Calculated properties

formula, symmetry, case, functional, theoretical bandgap energy [eV], observed
InGaAlN3, "P3m1, trigonal", -, HSE06, 1.97, -
ferroelectric lithium niobate, "R3c, rhombohedral", +2.4% biaxial strain in the (10-10) plane, PBE, 3.37, unstrained LiNbO3 (R3c): band gap = 4.19 eV (ultraviolet reflectivity)
ScAl2B5P8, "Cm, monoclinic", -, PBE0, 1.77, -
Pd3Ag3Sn2, "Pm, monoclinic", -, r2SCAN, 0.00, -
AuGaGeTe4, Ama2, -, PBE, 0.00, -
CdTeMoO6, P-421m, +2.4% biaxial strain in the (001) plane, rev-vdW-DF2, 3.02, "unstrained CdTeMoO6 (tetragonal, P-421m): band gap = 3.59 eV"
ScInO3, "R3c, rhombohedral", -, GW (G₀W₀@PBE), 4.22, -
molybdenum (Mo), "I4/mmm, tetragonal", -, LAK, 0.00, "Mo (phase not stated): band gap = 0 eV (a metal, no gap)"
CaCu5-type SrCu5, -, -, r2SCAN, 0.00, -
Cd2HgSeTe2, "P3m1, trigonal", +0.75% biaxial strain in the (0001) plane, PBEsol0, 0.94, -
half-Heusler TiPtGe, F-43m, +0.8% uniaxial strain along [001], PBE, 0.85, -
GaB5N3Sb3, "C2, monoclinic", at 3 GPa, HSE06@PBE, 0.70, -
SnSi2C3, "P3m1, trigonal", -, HSE06, 2.01, -
Ag4S3, "R-3m, rhombohedral", -, PBEsol, 0.00, -
AuH, "P63mc, hexagonal", -, HSEsol, 0.00, -
Mn2FePtZn4, Pmmm, +2% uniaxial strain along [100], r2SCAN, 0.00, -
CdZn3STe3, "Pm, monoclinic", "+2% biaxial strain in the (001) plane, other dimensions held", HSE06@PBE, 1.42, -
Nb2W2Mo, "I4/mmm, tetragonal", -, LDA, 0.00, -
indium oxide (In2O3), "P-4m2, tetragonal", on the lattice of Gd2O3, HSEsol, 0.00, "unstrained In2O3 (bixbyite): band gap = 2.7 eV (approximate, at zone centre, ARPES)"
ZnAl2S4, -, sheet, HSE06@PBE, 2.63, -
Al2PAs, R3m, +1% biaxial strain in the (0001) plane, GW (G₀W₀@PBE), 2.10, -
SnMgO2, -, sheet, PBE+D3, 2.47, -
Pt4AlTlP3I3, "P3m1, trigonal", -3% uniaxial strain along [0001], PBE, 0.00, -
zinc-blende ZnTe, -, "+2.25% biaxial strain in the (001) plane, other dimensions held", GW (G₀W₀@PBE), 1.95, "unstrained ZnTe (cubic, F-43m): band gap = 2.26 eV (300 K)"
B8N7As, "Fmm2, orthorhombic", -, GFN1-xTB (tight binding), 1.09, -
B5AlN6, "R3, rhombohedral", +2% uniaxial strain along [0001], GW (G₀W₀@PBEsol), 6.72, -
InGa3N4, "Amm2, orthorhombic", -, GLLB-SC, 1.48, "In0.25Ga0.75N (alloy, wurtzite, P63mc): band gap = 2.71 eV (film, spectroscopic ellipsometry)"
Li2PbSi, "P63/mmc, hexagonal", at 2 GPa, LAK, 0.00, -
HfTi3NbN5, R3m, -, r2SCAN, 0.00, -
antifluorite potassium hexabromoplatinate(IV), -, -, r2SCAN+rVV10, 1.36, -
cassiterite (tin dioxide), -, +1.2% biaxial strain in the (110) plane, GW (G₀W₀@PBE), 1.98, "unstrained SnO2 (P42/mnm): band gap = 3.6 eV (300 K, optical)"
NaInS2, R-3m, +1.2% biaxial strain in the (0001) plane, PBE, 1.81, unstrained NaInS2 (R-3m): band gap = 2.3 eV